Computed values

CaCu2O4 in I4_1/a by DFT-HSE06 => theoretical Eg^dir 2.311 eV
LiLa2AgO2Se2 in P-4m2 by WC => theoretical Eg^dir 1.850 eV
HfSi5C6 in R3, (0001) biaxial strain, ε = -3% by evGW@r2SCAN => theoretical Eg^dir 3.145 eV
boron trichloride (BCl3) in P6_3/m by HSE06+D3 => theoretical Eg^dir 6.480 eV
LaBiO2S in P3m1 by TASK => theoretical Eg^dir 4.064 eV
CdZnSeTe in P3m1 by DFT-HSE06 => theoretical Eg^dir 1.091 eV
ZrSi2N4 in R3m by DFT-HSE06 => theoretical Eg^dir 3.315 eV
GaAlN2 in P3m1 by BEEF-vdW => theoretical Eg^dir 2.766 eV
MgCdZn2S4 in R3m, ε_[11-20] = -2.4%, uniaxial by DFT-PBEsol => theoretical Eg^dir 1.518 eV
chalcostibite copper antimony disulfide, (100) biaxial strain, ε = +1.2% by N12-SX => theoretical Eg^dir 1.522 eV; vs experiment: unstrained CuSbS2 (Pnma): smallest direct gap = 1.6 eV (300 K, optical absorption)
GaAl2P2Sb in I-4m2, external pressure of 1 GPa by DFT-HSE06 => theoretical Eg^dir 1.759 eV
RbAg2RhF6 in R-3, (11-20) biaxial strain, ε = +0.8% by DFT-HSE06 => theoretical Eg^dir 3.805 eV
RbPbTlBr6 in P312 by DFT-r2SCAN => theoretical Eg^dir 1.883 eV
ScAlSb2S6 in R3m by SCAN => theoretical Eg^dir 1.300 eV
ordered In0.75Ga0.25P in P-43m by DFT-HSE06 => theoretical Eg^dir 1.578 eV; vs experiment: In0.75Ga0.25P (P63mc): band gap = 1.6 eV (nanostructure, 10 K, photoluminescence assigned to band-to-band emission)
PbSiO4 in Cmmm, on the lattice of SnSiO4 by HISS => theoretical Eg^dir 3.943 eV
Li2GaAlO4 in I-4 by HSEsol => theoretical Eg^dir 6.081 eV
ordered K2S0.5Te0.5 in R-3m, constrained to the Rb4STe lattice by DFT-HSE06 => theoretical Eg^dir 2.471 eV
LiScSn2O6 in R3 by DFT (LDA) => theoretical Eg^dir 2.893 eV
Lu3ScSe3O4 in Amm2 by DFT-r2SCAN (remark: doubtful: the k-mesh, or the interpolation on it, may be too coarse) => theoretical Eg^dir 0.995 eV
alpha-SnS in Pnma, +2% biaxial strain in the (100) plane by DD-RSH-CAM (remark: doubtful: the result may owe much to the strain of another method's geometry) => theoretical Eg^dir 1.692 eV; vs experiment: unstrained SnS (orthorhombic layered, Pnma): smallest direct gap = 1.33 eV (single crystal, 300 K, spectroscopic ellipsometry)
BeZn2SeTe2 in P6_3mc by DFT-PBEsol => theoretical Eg^dir 0.826 eV
ZrS2 in P63mc, +3.6% uniaxial strain along [0001], other dimensions held by rev-vdW-DF2 => theoretical Eg^dir 1.603 eV
Mg3CdO4 in Pmmm, -0.75% uniaxial strain along [100] by DFT-PBEsol => theoretical Eg^dir 2.667 eV